AgCa₂I₆Li (space group R3, no. 146)
functional: DFT (PBEsol)
remark: without LO-TO splitting
ω_max(Γ): 218 1/cm

Cs3K2AuSb2 (space group R-3m)
functional: r2SCAN+D4
formation energy: -0.61 eV/atom

GaN₄Sc₂Y (space group C2/m, no. 12)
functional: DFT (r2SCAN)
effective mass of electrons: 0.36 m_e

cadmium titanate (space group R3c, no. 161), keeping the MgTiO₃ lattice
functional: SCAN0
calculated smallest direct gap: 5.162 eV
lab value: unstrained CdTiO3 (Pnma): band gap = 2.8 eV (powder, diffuse reflectance)

Al₃Ba₂GaTe₈ (space group P4̄2m, no. 111)
functional: hybrid DFT (HSE06)
volume: 35.7 Å^3/atom

O₁₂WY₆ (space group R3̄, no. 148), biaxial ε_∥ = -3%, (112̄0) plane
functional: DFT (PBEsol)
lowest zone-center optical phonon frequency (negative if imaginary): 103.7 1/cm
relative permittivity ε_r (electronic contribution, averaged over directions): 4.673
n_∞ (orientational average): 2.162

SrGaAlS4 (space group P4/nbm)
functional: DFT (r2SCAN)
static dielectric constant: 8.5

S₂Ta₃ (space group I4/mmm, no. 139)
functional: sX-LDA
mean density of states in a window of roughly ±0.2 eV centred on E_F: 0.373 states/eV per atom

Cd₃MnSe₄ (space group R3m, no. 160)
functional: PET-OMat-S (machine-learned potential)
remark: not the ground state
volume: 28.8 Å^3/atom

indium tantalate (space group Cmmm, no. 65), uniaxial strain ∥ [100]: +2%
functional: DFT (r2SCAN)
calculated smallest direct gap: 2.871 eV

Cd₃HgS₃Te (space group Pmm2, no. 25)
functional: DFT (r2SCAN)
remark: doubtful
harmonic average of the effective mass of holes over crystal directions: 0.212 m_e

CdMg4S2Se3 (space group R3m)
functional: r2SCAN-L
volume: 25.1 Å^3/atom